First-principles data

r2SCAN+rVV10 gives Cd-substituted ZnO in the layered hexagonal phase, kept flat, with Cd at 16.7% cation-site occupancy (zero external stress, random alloy modelled by one Zn40Cd8O48 SQS) (remark: not checked against measurements) a lattice constant a of 3.476 Å and a lattice constant c of 4.524 Å.

r2SCAN+rVV10 predicts that wurtzite GaN with Be on 8.33% of the cation sites and Si on 8.33% of the cation sites (stress-free, one quasi-random Ga40Be4Si4N48 cell) (remark: not checked against measurements) has a lattice constant a of 3.129 Å and a lattice constant c of 5.098 Å.

r2SCAN meta-GGA gives rock salt Ga0.75Sc0.25N with compensating vacancies on 4.17% of the cation sites and compensating vacancies on 4.17% of the N sites (zero external stress, random alloy modelled by one Ga34Sc12N46 SQS) a lattice constant a of 4.340 Å.

r2SCAN meta-GGA gives wurtzite GaN doped with 4.17% B on the cation sites ((0001) thin film under -2% biaxial strain, one quasirandom Ga46B2N48 supercell) (remark: not checked against measurements) a lattice constant a of 3.094 Å and a lattice constant c of 5.193 Å.

r2SCAN meta-GGA gives β-NbPd3 (Pmmn) (axes c < a < b) a lattice constant a of 5.512 Å, a lattice constant b of 13.667 Å and a lattice constant c of 4.869 Å. When NbPd3 (Pmmn) is measured, a = 5.486, b = 13.602, c = 4.845 Å (diffraction, on the paper's own axes).

HSE06 hybrid DFT predicts that Ba-substituted polar orthorhombic ZrO2 with Ba on 6.25% of cation sites and 3.12% of the O sites vacant to compensate it (zero external stress, random alloy modelled by one Zr30Ba2O62 SQS) (remark: not checked against measurements) has a lattice constant a of 5.314 Å, a lattice constant b of 5.062 Å and a lattice constant c of 5.146 Å.

r2SCAN meta-GGA predicts that wurtzite Ga0.75Sc0.25N with compensating vacancies on 2.08% of the cation sites and compensating vacancies on 2.08% of the N sites (stress-free, one quasi-random Ga35Sc12N47 cell) has a lattice constant a of 3.278 Å and a lattice constant c of 5.223 Å.

r2SCAN+rVV10 gives layered hexagonal (held flat) AlN with Ca on 4.17% of the cation sites and Ti on 4.17% of the cation sites (stress-free, one quasi-random Al44Ca2Ti2N48 cell) (remark: not checked against measurements) a lattice constant a of 3.326 Å and a lattice constant c of 4.177 Å.

r2SCAN meta-GGA gives W5Si3 (I4/mcm) a lattice constant a of 9.6183 Å and a lattice constant c of 4.9405 Å. Experimentally, W5Si3 (I4/mcm) has a = 9.601 Å (tetragonal).

DFT-LDA gives rutile-type TiO2 with 2 Sb on the Ti sublattice and 2 N on the O sublattice per 8-formula-unit cell (Imm2 symmetry, lowest in energy of the configurations tested, relaxed at zero stress, axes as in ideal rutile (a ≤ b)) (remark: not checked against measurements) a lattice constant a of 4.595 Å, a lattice constant b of 4.595 Å, a lattice constant c of 2.994 Å, a volume per formula unit of 31.61 Å³ and a largest deviation of a cell angle from 90° of 0.3 degrees.

GGA-PBEsol gives polar orthorhombic ZrO2 (space group 29) with a cation-site Ti fraction of 12.5% ((111) thin film under -2% biaxial strain, one quasirandom Zr28Ti4O64 supercell) (remark: not checked against measurements) a lattice constant a of 5.187 Å, a lattice constant b of 4.971 Å and a lattice constant c of 5.007 Å.

DFT-LDA gives anatase TiO2:Ga,Cl (1 Ga replacing Ti, 1 Cl replacing O, 16-formula-unit cell) (lowest-energy configuration found, zero stress, space group P1, axes of the ideal anatase cell with a ≤ b) (remark: not checked against measurements) a lattice constant a of 3.730 Å, a lattice constant b of 3.769 Å, a lattice constant c of 9.619 Å, a volume per formula unit of 33.81 Å³ and a largest deviation of a cell angle from 90° of 0.4 degrees.

GGA-PBEsol predicts that rutile-type TiO2 ((110) film strained 25% of the way to the lattice of WO2, space group Imma, the ideal rutile cell's axes a ≤ b) (remark: not checked against measurements) has a lattice constant a of 4.637 Å, a lattice constant b of 4.637 Å, a lattice constant c of 2.897 Å, a volume per formula unit of 31.14 Å³ and a largest deviation of a cell angle from 90° of 0.8 degrees.

r2SCAN+rVV10 gives scandium-doped wurtzite GaN (16.7% of cation sites) with dopants only in alternate basal planes (supercell of Ga40Sc8N48, σij = 0 for all components) a lattice constant a of 3.234 Å and a lattice constant c of 5.204 Å.

r2SCAN+rVV10 gives Mg-Ti co-doped wurtzite GaN with 8.33% Mg and 8.33% Ti on the cation sites ((0001) thin film under 0% biaxial strain, one quasirandom Ga40Mg4Ti4N48 supercell) (remark: not checked against measurements) a lattice constant a of 3.204 Å and a lattice constant c of 5.173 Å.

r2SCAN+rVV10 predicts that charge-compensated La/Ga co-doped polar orthorhombic ZrO2 (Pca2_1) with La on 3.12% and Ga on 3.12% of cation sites and vacancies on 1.56% of O sites (zero external stress, random alloy modelled by one Zr30LaGaO63 SQS) (remark: not checked against measurements) has a lattice constant a of 5.273 Å, a lattice constant b of 5.052 Å and a lattice constant c of 5.103 Å.

GGA-PBEsol predicts that wurtzite Zn0.67Mg0.33O with lanthanum substituted on 12.5% of cation sites and a compensating cation-vacancy concentration of 6.25% of cation sites (zero external stress, random alloy modelled by one Zn23Mg16La6O48 SQS) (remark: not checked against measurements) has a lattice constant a of 3.333 Å and a lattice constant c of 5.144 Å.

r2SCAN meta-GGA predicts that PbTaS2 (P6_3/mmc) has a lattice constant a of 3.362 Å and a lattice constant c of 17.910 Å. When it is measured, a = 3.32 Å (hexagonal).

r2SCAN meta-GGA predicts that Mg-Zr co-doped wurtzite GaN with 8.33% Mg and 8.33% Zr on the cation sites ((0001) thin film under -2% biaxial strain, one quasirandom Ga40Mg4Zr4N48 supercell) (remark: not checked against measurements) has a lattice constant a of 3.174 Å and a lattice constant c of 5.271 Å.

r2SCAN meta-GGA predicts that YZnAl (P63/mmc) has a lattice constant a of 4.438 Å and a lattice constant c of 7.271 Å.

RPBE predicts that orthorhombic PtSi (Pnma) (remark: the lattice has imaginary phonons at 295 K in one or more functionals) has a lattice constant a of 5.6894 Å, a lattice constant b of 3.6476 Å and a lattice constant c of 6.0218 Å. In the lab, PtSi (Pnma) shows a = 5.577 Å (diffraction, on the paper's own axes).

r2SCAN+rVV10 gives wurtzite ZnO doped with 4.17% Mg on the cation sites (zero external stress, random alloy modelled by one Zn46Mg2O48 SQS) (remark: not checked against measurements) a lattice constant a of 3.227 Å and a lattice constant c of 5.193 Å.

r2SCAN+rVV10 predicts that polar orthorhombic (Pca21) HfO2 with Ti on 9.38% of the cation sites (stress-free, one quasi-random Hf29Ti3O64 cell) (remark: not checked against measurements) has a lattice constant a of 5.224 Å, a lattice constant b of 4.989 Å and a lattice constant c of 5.025 Å.

GGA-PBEsol predicts that zinc-blende-type GaN alloyed with Zn and Ta at cation fractions of 16.7% and 8.33%, respectively (zero external stress, random alloy modelled by one Ga36Zn8Ta4N48 SQS) (remark: not checked against measurements) has a lattice constant a of 4.543 Å.

r2SCAN+rVV10 gives rutile TiO2 with 2 Ga for Ti and 1 O vacancy in 8 formula units (lowest arrangement found, (110) film clamped to the lattice of IrO2, space group P1, the ideal rutile cell's axes a ≤ b) (remark: not checked against measurements; for one orientation of the dopants) a lattice constant a of 4.463 Å, a lattice constant b of 4.488 Å, a lattice constant c of 3.161 Å, a volume per formula unit of 31.64 Å³ and a largest deviation of a cell angle from 90° of 1.9 degrees.

r2SCAN+rVV10 gives zinc blende ZnO (σij = 0 for all components) a lattice constant a of 4.539 Å.

DFT-LDA gives Zn-Zr co-doped wurtzite Al0.75Sc0.25N with 8.33% Zn and 8.33% Zr on the cation sites (zero external stress, random alloy modelled by one Al28Sc12Zr4Zn4N48 SQS) (remark: not checked against measurements) a lattice constant a of 3.270 Å and a lattice constant c of 4.938 Å.

HSE06 hybrid DFT predicts that wurtzite AlN with B on 25% of the cation sites (stress-free, one quasi-random Al36B12N48 cell) (remark: not checked against measurements) has a lattice constant a of 2.971 Å and a lattice constant c of 4.792 Å.

r2SCAN meta-GGA gives KHg2 (Imma) (lattice parameters a < b < c) a lattice constant a of 5.221 Å, a lattice constant b of 7.981 Å and a lattice constant c of 9.092 Å. In experiments on KHg2 (Imma), a = 5.16, b = 8.1, c = 8.77 Å (diffraction, on the paper's own axes).

GGA-PBEsol predicts that perovskite LaLuO3 ((001) film at -1% biaxial strain, space group P21/m, pseudocubic axes a ≤ b) (remark: not checked against measurements) has a lattice constant a of 4.096 Å, a lattice constant b of 4.096 Å, a lattice constant c of 4.174 Å, a volume per formula unit of 70.01 Å³, a mean bond angle at the anions that join octahedra of 142.3 degrees and a largest deviation of a cell angle from 90° of 1.7 degrees.

r2SCAN meta-GGA gives TaB (Cmcm) a lattice constant a of 3.2774 Å, a lattice constant b of 8.6827 Å and a lattice constant c of 3.1545 Å. Experimentally, it has a = 3.279, b = 8.67, c = 3.155 Å (polycrystal, X-ray diffraction, on the paper's own axes).

DFT-LDA gives Sc-substituted GaN in the layered hexagonal phase, kept flat, with Sc at 20.8% cation-site occupancy (zero external stress, random alloy modelled by one Ga38Sc10N48 SQS) a lattice constant a of 3.371 Å and a lattice constant c of 4.540 Å.